{"formula": "tetragonal YTi2Ga4", "sg": "I4/mmm, no. 139", "case": "(101) surface, 12.5 Å film", "xc": "optB88-vdW", "work function [eV]": 4.39}
{"formula": "GeSb2Te4", "case": "Si substituting for Sb (site 2 of 2) in a sheet, 25% Si", "xc": "PBE", "remark": "doubtful", "work function [eV]": 4.62}
{"formula": "rock-salt CdS", "sg": "Fm-3m", "case": "(110) surface, 5.7 Å film", "lab value": "CdS (P63mc): work function 4.7 eV", "xc": "HSE06", "work function [eV]": 5.25}
{"formula": "rhombohedral PdAu", "sg": "R-3m, no. 166", "case": "(11-20) surface, 8.6 Å film", "xc": "PBE", "work function [eV]": 5.06}
{"formula": "trigonal Ru2Ni", "sg": "P-3m1, no. 164", "case": "(11-20) surface, 5.3 Å film", "xc": "PBE", "work function [eV]": 4.51}
{"formula": "MnB", "case": "(001)-oriented slab, about 8 Å thick, with Cr for the outermost Mn", "xc": "r²SCAN", "remark": "doubtful", "work function [eV]": 4.74}
{"formula": "C54 TiSi2", "sg": "Fddd", "case": "(100) surface, 6.0 Å film", "lab value": "TiSi2 (Fddd): work function 4 eV", "xc": "SCAN", "work function [eV]": 4.01}
{"formula": "tetragonal TiMo4", "sg": "I4/m, no. 87", "case": "(110) surface, 5.0 Å film", "xc": "PBE", "work function [eV]": 3.89}
{"formula": "α-Fe", "case": "(001) surface, 14.2 Å film", "lab value": "work function 4.67 eV ((001) face)", "xc": "PBEsol", "work function [eV]": 3.99}
{"formula": "AuCuSn2", "sg": "Imm2", "case": "(010) surface, 5.2 Å film", "xc": "PBEsol", "work function [eV]": 4.45}
{"formula": "D023 ZrAl3", "case": "(100) surface, 8.0 Å film", "lab value": "ZrAl3 (phase not stated): work function 3.31 eV (1400 K, approximate)", "xc": "PBE", "work function [eV]": 4.25}
{"formula": "tetragonal Co2GaAl", "sg": "P4/mmm, no. 123", "case": "(110) surface, 8.1 Å film", "xc": "LDA", "work function [eV]": 5.09}